Simulation summary

When ordered Ga₀.₈Al₀.₂As [Cm, No. 8] is calculated with GLLB-SC, the effective mass of electrons is 0.05 m_e.
We ran DFT (r2SCAN) on RbLaS₂ [R-3m, No. 166] ((10-10) biaxial strain, ε = -2.4%) and found that its atomic volume is 29.9 Å³/atom. In the lab, unstrained RbLaS2 (R-3m) shows a volume of 30.54 Å³/atom (293 K, diffraction).
When Pt4Ge3Si3 [P-6m2] (+2% uniaxial strain along [11-20]) is calculated with DFT-PBE, the computed electronic band gap is 0.00 eV.
We ran HSE06@PBE on matlockite-type BaFI and found that its computed electronic band gap is 4.81 eV.
We ran optB88-vdW on HfZrTi₂S₈ [P2/m, No. 10] (remark: doubtful) and found that its effective mass of electrons is 0.74 m_e.
When CeNO₄ [Cmcm, No. 63] is calculated with DFT-PBE (remark: doubtful), the density of states within about 0.4 eV of the Fermi energy is 0.765 states/eV per atom and the spin polarization P close to the Fermi level is 83.38 %.
We ran PBE+D3(BJ) on NaTi₃Se₆ [P-3m1, No. 164] and found that its density of states within about 0.2 eV of the Fermi energy is 0.440 states/eV per atom.
When Cd₆Se₅Te [Cm, No. 8] ((100) biaxial strain, ε = +0.8%) is calculated with bond-order (force field), the atomic volume is 28.8 Å³/atom.